DFT results

We ran PBEsol on CoPtNi2Ge2 in P4mm and found that its electronic density of states near the Fermi level (within about 0.2 eV) is 0.711 states/eV per atom.
When Y₆Cu₆InGe₂ in C2/m, No. 12 (external pressure of 10 GPa) is calculated with r²SCAN, the longest Ge–neighbour distance in the first coordination sphere is 2.594 Å and the volume strain ε_V is -9.683 %.
We ran PBEsol on Hf₄InC₂As in P6̄m2, No. 187 and found that its mean atomic volume is 16.3 A^3/atom.
When Ba₂La₂O₅ in P2₁/c, No. 14 is calculated with r²SCAN, the theoretical minimum vertical band gap is 4.368 eV.
When Ir4B in R-3m is calculated with PET-OMAD-S (machine-learned potential), the ΔE_f is 0.03 eV atom⁻¹.
We ran PBEsol on Sc₅NbRu₈In₂ in P2/m, No. 10 and found that its ΔE_f is -0.41 eV atom⁻¹.
We ran optB88-vdW on Ta₂W₅ in C2/m, No. 12 and found that its electronic density of states near the Fermi level (within about 0.2 eV) is 0.416 states/eV per atom.
When Ca3V2O7 in I4/mmm is calculated with OFR2, the ΔE_f is -2.90 eV atom⁻¹.
We ran HSE06+D3(BJ) on SeO2 in P42/mnm (remark: doubtful: it includes the strain energy of another functional's geometry) and found that its energy relative to the P1 phase is 477.6 meV per atom.
When γ-glycine (C₂H₅NO₂) in P3₁, No. 144 is calculated with r2SCAN+D3(BJ), the m_e* is 2.12 m_0.
We ran Stillinger-Weber (force field) on Cd₄HgSTe₄ in Cm, No. 8 (remark: without LO-TO splitting) and found that its ω_max(Γ) is 341 cm^-1.
When η2-AlCu in C2/m (+2.25% biaxial strain in the (001) plane) is calculated with r²SCAN, the mean atomic volume is 14.1 A^3/atom. When unstrained AlCu (C2/m) is measured, the volume is 14.03 Å³/atom (diffraction).
We ran PBEsol on GaAl₂P₃ in P3m1, No. 156 (uniaxial strain ε = +0.8% along [0001]) and found that its ΔE vs. the undeformed cell is 0.578 meV per atom and its uniaxial stress (tension positive) is 1.196 GPa.
When MnCu5 in Cmmm (on the lattice of MnNi5) is calculated with PBEsol, the average nearest-neighbor distance is 2.460 Å and the mean Cu-site bond distance (CN = 12) is 2.469 Å.
When Pt₃Ni₂Al in Cmmm, No. 65 is calculated with HSE06 (remark: doubtful), the ΔE_f is -0.71 eV atom⁻¹.
We ran HSE06+D3(BJ) on C12H16CdN2S8 in C2/m and found that its m_e* is 1.60 m_0.
We ran HSE06 on CsCdInP₂ in C2/m, No. 12 and found that its theoretical minimum vertical band gap is 1.278 eV.
When WCo₂Zn in P4/mmm, No. 123 (-2.4% (001) biaxial strain) is calculated with HISS+SOC, the electronic density of states near the Fermi level (within about 0.2 eV) is 0.404 states/eV per atom and the average Fermi velocity is 6.664 10⁵ m/s.
When Ni6PtPd in Fm-3m is calculated with v2-sregTM, the electronic density of states near the Fermi level (within about 0.2 eV) is 1.234 states/eV per atom, the DOS spin polarization near E_F is -75.07 % and the largest local spin magnetic moment μ_spin is 0.711 Bohr magnetons.
We ran vdW-DF-cx on ordered InTe₀.₅Se₀.₅ in Fmmm, No. 69 (-1.5% (010) biaxial strain) and found that its mean atomic volume is 29.6 A^3/atom.
We ran AM05+SOC on UWB₄ in Cmmm, No. 65 (+1% (001) biaxial strain) (remark: doubtful) and found that its magnetic moment per atom is 0.06 μ_B/atom.
We ran r²SCAN on Sn₂C₅Si in Pmm2, No. 25 and found that its density is 5.178 g/cm^3, its average nearest-neighbor distance is 1.765 Å, its cell length a is 2.630 Å, its lattice parameter b is 3.136 Å, its lattice parameter c is 12.66 Å and its mean C-site bond distance (CN = 4) is 1.879 Å.
When HfRu₂Cu in P4/mmm, No. 123 (external pressure of 12 GPa) is calculated with LDA, the electronic density of states near the Fermi level (within about 0.2 eV) is 1.040 states/eV per atom.
When CsInMo₂O₈ in P3̄m1, No. 164 (uniaxial strain ε = -2.4% along [112̄0]) is calculated with r²SCAN (remark: doubtful), the m_e* is 2.23 m_0.
We ran PBEsol on VCoSi in F4̄3m, No. 216 and found that its ΔE_f is -0.59 eV atom⁻¹.
When MgCd₆S₇ in R3m, No. 160 is calculated with HSE06, the mean atomic volume is 25.1 A^3/atom.
We ran r²SCAN on BiNi₂GaO₆ in R3, No. 146 and found that its magnetic moment per atom is 0.20 μ_B/atom.
When Hg₃TeSe₂ in Cmc2₁, No. 36 (uniaxial strain ε = -1% along [001]) is calculated with Hartree-Fock, the theoretical minimum vertical band gap is 5.695 eV.
We ran LDA on NaNbS₂ in P6̄m2, No. 187 and found that its theoretical bandgap energy is 0.41 eV.
We ran PET-OMAD-S (machine-learned potential) on Sr₄Ir₄Ga₂PbGe in I4mm, No. 107 and found that its B_0 is 46 GPa.
When CsSbSeTe in R3m is calculated with r²SCAN (remark: doubtful), the hole effective mass m_h* harmonically averaged over directions is 0.533 m_0.
When HgCdSeTe in P3m1, No. 156 (uniaxial strain ε = -1.2% along [11̄00]) is calculated with r²SCAN, the ΔE vs. the undeformed cell is 0.490 meV per atom and the uniaxial stress (tension positive) is -0.409 GPa.